Computed values

rVV10 run on L12 Pt3Ag (Pm-3m), +1.6% uniaxial strain along [001], other dimensions held finished: mean Fermi velocity = 3.876 10⁵ m/s, energy relative to the unstrained cell = 3.006 meV/atom, uniaxial stress, positive in tension = 3.562 GPa
BLYP+D3(BJ)-ATM run on Li2SiTe4Zn (I-42m) finished: volume = 27.2 Å³ per atom
SevenNet-l3i5 (machine-learned potential) run on AlMgPdPt (F-43m) (remark: without LO-TO splitting) finished: highest zone-center phonon frequency = 267 cm⁻¹
PBEsol run on Cu2Sb-type manganese aluminum germanide (P4/nmm), uniaxial strain ε = +1% along [001] finished: volume = 14.5 Å³ per atom [experimental value: unstrained MnAlGe (P4/nmm): volume = 15.15 Å³/atom (diffraction)]
r2SCAN run on Ca6Bi3IBr2 (C2/m) finished: volume = 34.1 Å³ per atom
SevenNet-l3i5 (machine-learned potential) run on AgCsF6Pb (P312) finished: bulk modulus = 18 GPa
r2SCAN run on ordered CdSe0.6Te0.4 (Imm2), (010) in-plane biaxial strain of -0.8% finished: volume = 31.0 Å³ per atom
r2SCAN run on CrVO4-type InPO4 (Cmcm) finished: lowest optical phonon at the zone centre (negative if imaginary) = 90.89 cm⁻¹, mean lattice thermal conductivity at 300 K = 10.15 W/(m K), mean lattice thermal conductivity at 300 K with a single isotope of each element = 10.16 W/(m K)
r2SCAN run on BrCaCl5MgTl2 (P1), at 4 GPa finished: volume = 24.9 Å³ per atom
PBEsol run on AlGaMgO4 (Imma) finished: calculated smallest direct gap = 3.351 eV
r2SCAN run on Ba4Pb3O10 (I4/mmm) finished: formation energy = -2.03 eV per atom
HSE06 run on Cl4La4SSe3 (Pm), (001) in-plane biaxial strain of +2.4% finished: calculated smallest direct gap = 2.223 eV
HSE06 run on c-boron phosphide, uniaxial strain ε = -1.6% along [001] finished: volume = 11.5 Å³ per atom [experimental value: unstrained BP (F-43m): volume = 11.68 Å³/atom (diffraction)]
MEAM (force field) run on Co5Pd (P-3m1) finished: lowest optical phonon at the zone centre (negative if imaginary) = 74.37 cm⁻¹
r2SCAN run on LaNbO4 (lanthanum niobate) (I41/a) finished: formation energy = -3.43 eV per atom
HSE06+D3(BJ) run on uzonite (tetraarsenic pentasulfide), at 4 GPa finished: lowest optical phonon at the zone centre (negative if imaginary) = 38.13 cm⁻¹
PET-OMAD-S (machine-learned potential) run on Hf3MoN4 (Pmm2) finished: formation energy = -1.53 eV per atom
r2SCAN run on Ba2Cl6Mg (P-62m) finished: hole mass (harmonic mean over directions) = 1.368 m_e
r2SCAN run on ordered W0.5Mo0.5Pt2 (P4/mmm) (remark: without LO-TO splitting) finished: highest zone-center phonon frequency = 232 cm⁻¹
HSE06 run on Co2ScSn (Fm-3m), at 20 GPa finished: volume = 13.4 Å³ per atom [experimental value: Co2ScSn (Fm-3m) at ambient pressure: volume = 14.81 Å³/atom (diffraction)]
SevenNet-l3i5 (machine-learned potential) run on ZrAl2 (zirconium dialuminide) (P6/mmm) finished: lowest optical phonon at the zone centre (negative if imaginary) = 159.4 cm⁻¹
SCAN+rVV10 run on ordered Mg0.25Cd0.75Te (P-43m) finished: formation energy = -0.57 eV per atom
r2SCAN run on Li3S3TaTe (R3m) finished: volume = 29.6 Å³ per atom
MVS run on As2In3P (Imm2) finished: calculated smallest direct gap = 1.445 eV [experimental value: As2In3P (alloy, F-43m): band gap = 0.7 eV (0 K, transmission edge and photoluminescence)]
r2SCAN run on Bi2S3SbSc6 (C2/m) finished: volume = 21.7 Å³ per atom
r2SCAN run on BaZnOTe (P63mc) finished: volume = 25.9 Å³ per atom
r2SCAN run on TiAgF6 (P-1), +1.5% biaxial strain in the (001) plane finished: net magnetic moment = 0.12 μB per atom
r2SCAN run on GaO (Immm), +3% biaxial strain in the (001) plane finished: volume = 14.0 Å³ per atom
r2SCAN run on AuKPRb (Ama2) (remark: doubtful) finished: static dielectric constant = 12.2
r2SCAN run on AuCaCuLa (P3m1), with the lattice vectors of CaLaIrCu finished: density of states within about 0.2 eV of the Fermi level = 0.872 states/eV per atom, mean Fermi velocity = 2.856 10⁵ m/s, Drude plasma energy (mean over directions) = 3.361 eV, Drude plasma energy (in the basal plane) = 3.431 eV, Drude plasma energy (along c) = 3.216 eV, resistivity times mean free path, ρλ (mean over directions) = 15.10 10⁻¹⁶ Ω m²
rev-vdW-DF2 run on Cs2HfNa2Te4 (C222) (remark: doubtful) finished: mean electron effective mass = 1.22 electron masses
HSE06 run on Hg3SSeTe (Cm) finished: formation energy = -0.27 eV per atom